First-principles data

According to r2SCAN, Co3NiRuSi10 (Imm2) (+2% (001) biaxial strain) has a V/N of 13 Å³ per atom.
According to r2SCAN, LaIrSi3 (I4mm) (-2.25% biaxial strain in the (110) plane) (remark: without LO-TO splitting) has a highest optical phonon frequency at Γ of 402 cm⁻¹.
According to PET-OMat-S (machine-learned potential), BiNa2SbSc (P4/nmm) has a lowest ω_opt(Γ) (< 0 if imaginary) of -116.8 cm⁻¹.
According to r2SCAN, cubic BaO3Ti has a V/N of 13 Å³ per atom. Experimentally, it has a volume of 12.86 Å³/atom (diffraction).
According to PBE+D3(BJ), AlCs2F6Na (Fm-3m) has a theoretical min. direct gap of 7.146 eV.
At the PBEsol level, Rh3Cu (Pmmm) shows a lowest ω_opt(Γ) (< 0 if imaginary) of 138.1 cm⁻¹.
According to rigid-ion Morse (force field), Ba2O6SnZr (Fm-3m) (at 2 GPa) has a V/N of 14 Å³ per atom.
At the revPBE level, layered perovskite O4RuSr2 (I4/mmm) shows a net magnetic moment μ of 0.1 μB/atom.
According to LDA, S4TaW (P-6m2) (+2% (0001) biaxial strain) has an electronic DOS in a window of about ±0.2 eV centered on the Fermi energy of 0.402 states/eV per atom.
According to PBE, Co3Fe (P4/mmm) (-1% (100) biaxial strain) has a theoretical energy band gap of 0.0 eV.
According to PBE, HfMgO3 (P4mm) (remark: doubtful) has a hole conductivity effective mass (directional harmonic mean) of 1.800 m₀.
According to PBEsol, AgCrSSe (R3m) (+1.5% uniaxial strain along [0001]) has a net magnetic moment μ of 0.8 μB/atom.
According to PBEsol, CoNiSi4 (P4/mmm) has a V/N of 13 Å³ per atom.
At the r2SCAN+D3(BJ) level, F4Sn (I4/mmm) shows a length of lattice vector a of 4.072 Å, a c lattice constant of 7.702 Å, a density ρ of 5.063 g cm⁻³, a mean NN distance of 1.954 Å and a longest center-to-vertex distance in the F coordination polyhedron of 2.036 Å. Measurements on it find a = 4.05, c = 7.93 Å (diffraction) and a density of 4.78 g/cm³ (tetragonal).
At the PBEsol level, BaO3Re (P6_3mc) (+2% (0001) biaxial strain) shows a theoretical energy band gap of 0.0 eV.
At the r2SCAN level, ordered MoS0.25Se0.25Te1.5 (Pm) (-1.5% [010] uniaxial strain) shows a theoretical min. direct gap of 0.898 eV.